DFT results

Q: What does r²SCAN give for Nb₃BAs (space group Cmcm, #63)?
A: The shear modulus is 95.3 GPa, the modulus of elasticity is 246 GPa, the Poisson's ratio ν is 0.29, the volumetric mass density is 7.96 g/cm3, the inverse volume compressibility is 195 GPa and the universal elastic anisotropy index is 0.74.

Q: What does r²SCAN give for NiCa₂Sr (space group C2/m, #12)?
A: The shear modulus is 10.8 GPa, the modulus of elasticity is 27.7 GPa, the Poisson's ratio ν is 0.28, the volumetric mass density is 2.77 g/cm3, the inverse volume compressibility is 20.2 GPa and the universal elastic anisotropy index is 0.57.

Q: What does r²SCAN give for In₅NiZr₂ (space group P4₂/mnm, #136)?
A: The shear modulus is 50.2 GPa, the modulus of elasticity is 127 GPa, the Poisson's ratio ν is 0.27, the volumetric mass density is 7.90 g/cm3, the inverse volume compressibility is 90.9 GPa and the universal elastic anisotropy index is 0.17.

Task: estimate the r²SCAN result for GaZnLa₂ (space group P4/mmm, #123).
Answer: shear modulus 25.7 GPa, modulus of elasticity 65.9 GPa, Poisson's ratio ν 0.28, volumetric mass density 6.42 g/cm3, inverse volume compressibility 50.9 GPa and universal elastic anisotropy index 0.75

Task: estimate the r²SCAN result for TlKF₄ (space group P3₁, #144).
Answer: shear modulus 21.5 GPa, modulus of elasticity 57.2 GPa, Poisson's ratio ν 0.33, volumetric mass density 5.54 g/cm3, inverse volume compressibility 55.2 GPa and universal elastic anisotropy index 0.20
When TlKF4 (P31) is measured, the density is 5.65 g/cm³ (measured density).

Q: What does r2SCAN+rVV10 give for InTeO₃F (space group P2₁/c, #14)?
A: The shear modulus is 21.7 GPa, the modulus of elasticity is 55.0 GPa, the Poisson's ratio ν is 0.27, the volumetric mass density is 5.99 g/cm3, the inverse volume compressibility is 32.1 GPa and the universal elastic anisotropy index is 4.0.

Task: estimate the r2SCAN+U result for VGaO₃ (space group Cmcm, #63).
Answer: shear modulus 92.9 GPa, modulus of elasticity 242 GPa, Poisson's ratio ν 0.30, volumetric mass density 5.55 g/cm3, inverse volume compressibility 204 GPa and universal elastic anisotropy index 0.80

Task: estimate the r²SCAN result for Mo₂Nb₂Zr (space group Cmcm, #63).
Answer: shear modulus 40.9 GPa, modulus of elasticity 114 GPa, Poisson's ratio ν 0.39, volumetric mass density 8.77 g/cm3, inverse volume compressibility 172 GPa and universal elastic anisotropy index 2.7

Q: What does r²SCAN give for Fe₃CrTa₄ (space group P4/mmm, #123)?
A: The shear modulus is 88.3 GPa, the modulus of elasticity is 233 GPa, the Poisson's ratio ν is 0.32, the volumetric mass density is 13.6 g/cm3, the inverse volume compressibility is 213 GPa and the universal elastic anisotropy index is 0.11.

Task: estimate the r²SCAN result for CaCoSi2 (space group P21/m).
Answer: shear modulus 68.8 GPa, modulus of elasticity 171 GPa, Poisson's ratio ν 0.24, volumetric mass density 3.93 g/cm3, inverse volume compressibility 111 GPa and universal elastic anisotropy index 0.54

Q: What does r2SCAN+rVV10 give for PtLa₄Se₃ (space group Cmmm, #65)?
A: The shear modulus is 32.3 GPa, the modulus of elasticity is 84.0 GPa, the Poisson's ratio ν is 0.30, the volumetric mass density is 7.26 g/cm3, the inverse volume compressibility is 70.4 GPa and the universal elastic anisotropy index is 0.77.

Task: estimate the r²SCAN result for AgBi₃O₁₀P₂ (space group P1, #1).
Answer: shear modulus 27.1 GPa, modulus of elasticity 70.7 GPa, Poisson's ratio ν 0.30, volumetric mass density 7.03 g/cm3, inverse volume compressibility 56.7 GPa and universal elastic anisotropy index 2.3

Q: What does r²SCAN give for NdRu2P2 (space group I4/mmm)?
A: The shear modulus is 69.3 GPa, the modulus of elasticity is 171 GPa, the Poisson's ratio ν is 0.23, the volumetric mass density is 8.03 g/cm3, the inverse volume compressibility is 70.5 GPa and the universal elastic anisotropy index is 3.8.

Task: estimate the r²SCAN result for NiCoLa (space group Imma, #74).
Answer: shear modulus 32.2 GPa, modulus of elasticity 85.8 GPa, Poisson's ratio ν 0.33, volumetric mass density 7.28 g/cm3, inverse volume compressibility 83.5 GPa and universal elastic anisotropy index 0.17

Task: estimate the r²SCAN result for D-type Er₂Si₂O₇.
Answer: shear modulus 71.4 GPa, modulus of elasticity 185 GPa, Poisson's ratio ν 0.30, volumetric mass density 6.03 g/cm3, inverse volume compressibility 151 GPa and universal elastic anisotropy index 1.0
Measurements on it find a Young's modulus of 144 GPa (polycrystal, nanoindentation) and a density of 5.93 g/cm³ (type D (monoclinic), powder, X-ray density).

Task: estimate the r²SCAN result for ZnTeO3 (space group Pbca).
Answer: shear modulus 27.8 GPa, modulus of elasticity 71.7 GPa, Poisson's ratio ν 0.29, volumetric mass density 5.56 g/cm3, inverse volume compressibility 50.4 GPa and universal elastic anisotropy index 1.7
When it is measured, the density is 5.31 g/cm³ (experimental, not X-ray density).